First-principles data

* trigonal ReVSTe3 (P3m1, trigonal), at 1 gigapascals: r2SCAN+D3(BJ) density of states within about 0.2 eV of the Fermi level 0.977 states/eV per atom
* orthorhombic MoTaSe4 (Pmmn, orthorhombic), +3% (010) biaxial strain, out-of-plane dimension fixed: PBE+D3(BJ) calculated band gap 0.00 eV
* SnHgSe2 (R-3m): GGA-PBEsol density of states within about 0.2 eV of the Fermi level 0.395 states/eV per atom, mean Fermi velocity 7.445 10⁵ m/s
* rhombohedral Cr7W6 (R-3m, rhombohedral), +1.5% (0001) biaxial strain: GGA-PBE (remark: doubtful: the average over energy may be far from the value at the Fermi level itself, and can even change the other way) density of states within about 0.4 eV of the Fermi level 1.093 states/eV per atom
* cubic Ti8Ge7C (F-43m, cubic): GGA-PBEsol (remark: without LO-TO splitting) top optical phonon 582 cm⁻¹
* cubic Zn2RuSc (Fm-3m, cubic): revPBE density of states within about 0.2 eV of the Fermi level 1.094 states/eV per atom, mean Fermi velocity 3.294 10⁵ m/s
* Mn2Ni4TlGa (R-3m): vdW-DF-cx net moment 1.00 μB per atom
* trigonal In2Co6Mn3Sb (P-3m1, trigonal): GGA-PBE volume 13.4 Å³ per atom
* normal spinel magnesium orthostannate: MACE-MPA-0 (machine-learned potential) (remark: without LO-TO splitting) top optical phonon 673 cm⁻¹
* cubic Ni4Lu3YSb4 (P-43m, cubic), at 3 gigapascals: GGA-PBEsol lowest optical phonon at the zone centre (negative if imaginary) 89.11 cm⁻¹
* Ba2SbNbO6 (P4/mmm): MACE-MPA-0 (machine-learned potential) volume 15.5 Å³ per atom
* TaNbTe5 (Pm), at 8 GPa: revPBE (remark: doubtful) density of states within about 0.2 eV of the Fermi level 0.611 states/eV per atom
* pyrochlore Ta2Sn2O7: MACE-MPA-0 (machine-learned potential) volume 14.0 Å³ per atom [measured: volume = 13.04 Å³/atom (diffraction)]
* tetragonal CuCoLaSi2 (I-4m2, tetragonal): PET-OMat-S (machine-learned potential) shear modulus (Hill average) 63.02 GPa, Young's modulus (Hill average) 158.9 GPa, elastic constant C11 194.6 GPa, elastic constant C12 62.10 GPa, elastic constant C13 82.29 GPa, elastic constant C33 155.5 GPa
* orthorhombic carborundum (Pmm2, orthorhombic), +4.5% (100) biaxial strain: GGA-PBEsol longest distance from Si to its first shell of neighbours 2.530 Å, strain normal to the (100) plane -2.674 %
* orthorhombic Ga3PdSr (Cmcm, orthorhombic), [100] axis strained uniaxially by +3%: r²SCAN volume 20.4 Å³ per atom